Computed values

We ran r2SCAN on TaCo₃ (space group I4/mmm, no. 139) (using the TaIr₃ cell parameters) and found that its density of states within about 0.2 eV of the Fermi level is 0.531 states/eV per atom, its spin polarisation near the Fermi level is -57.48 % and its largest spin moment on one atom is 1.823 μB. When HgMgS₂ (space group R3m, no. 160) is calculated with r2SCAN, the computed smallest direct gap is 1.129 eV. We ran rigid-ion Morse (force field) on layered lithium chromium oxide (space group R-3m, no. 166) (ε_[0001] = -0.8%, uniaxial) (remark: not the ground state; without LO-TO splitting) and found that its highest zone-center phonon is 783 cm⁻¹. Experiment gives unstrained LiCrO2 (R-3m) a highest zone-centre phonon of 589 cm⁻¹ (powder, Raman scattering at ambient conditions). We ran HSE06 on CdZn₅ (space group P-62m, no. 189) and found that its computed band gap is 0.00 eV.